Task: estimate the PBEsol result for Pb2O3 (Cmcm) (-2% [100] uniaxial strain).
Answer: V/N 15 Å³ per atom
In experiments on unstrained Pb2O3 (P21/c), the volume is 15.28 Å³/atom (diffraction).